Computed values

crystal, symmetry, measured, method, result
Li6CuB4O10, P-1, "Li6CuB4O10 (P1): volume 9.40 Å³/atom (153 K, diffraction)", r2SCAN+U, atomic volume 9.4 A^3/atom
ZrPdZn, P63/mmc, -, r²SCAN, D(E_F) 0.64 per eV per atom